First-principles data

* ilmenite-type zinc metagermanate [No. 148]: DFT-r2SCAN calculated minimum direct energy gap 3.280 eV
* BaSnP2O8 [C2/m], +0.8% uniaxial strain along [001]: r²SCAN+D3(BJ)-ATM calculated minimum direct energy gap 4.936 eV; vs experimental value: unstrained BaSnP2O8 (C2/m): optical gap 3.65 eV (UV absorption edge, UV-Vis absorption)
* zincblende zinc monosulfide, (001) biaxial strain, ε = -0.5%: DFT-PBEsol calculated minimum direct energy gap 2.090 eV; vs experimental value: unstrained ZnS (β, zincblende, F-43m): band gap 3.84 eV
* Ge2SiN4 [No. 9]: r²SCAN+D3(BJ)-ATM calculated minimum direct energy gap 3.280 eV
* sodium metagermanate [No. 36]: DFT-PBE calculated minimum direct energy gap 3.111 eV
* dicesium oxide [No. 166], -3% biaxial strain parallel to (0001), zero out-of-plane strain: HSE06@PBE calculated minimum direct energy gap 2.456 eV; vs experimental value: unstrained Cs2O (R-3m): smallest direct gap 2.2 eV (powder, 4.2 K, optical absorption)
* AlGa5P6 [No. 8]: HSE06@PBE calculated minimum direct energy gap 2.585 eV
* α-Al2O3 [R-3c], at 10 GPa: GW (G0W0@PBE) calculated minimum direct energy gap 9.388 eV; vs experimental value: Al2O3 (α, R-3c) at ambient pressure: band gap 8.7 eV (single crystal)
* Ga4TeSe3 [No. 156], under uniaxial strain of +1.5% in the [11-20] direction: rVV10 (remark: doubtful: the gap is so narrow that the bands may be crossed or inverted) calculated minimum direct energy gap 0.102 eV
* NaCsGeCl6 [No. 216], +1.6% biaxial strain parallel to (110), zero out-of-plane strain: vdW-DF-cx calculated minimum direct energy gap 1.462 eV
* Tl2PdCl4 [No. 123]: DFT-HSE06 calculated minimum direct energy gap 2.861 eV
* Pb2SiSe4 [No. 14]: HSE06@PBE calculated minimum direct energy gap 2.026 eV
* YScIn2N4 [No. 8]: GW (G0W0@PBE) calculated minimum direct energy gap 1.803 eV
* NaSbBr4, sheet: DFT-r2SCAN calculated minimum direct energy gap 2.440 eV
* Hf2ZrS6 [No. 148], +2.25% biaxial strain parallel to (0001), zero out-of-plane strain: DFT (LDA) calculated minimum direct energy gap 1.426 eV
* Li2AuCl3 [No. 164]: DFT-PBEsol calculated minimum direct energy gap 1.856 eV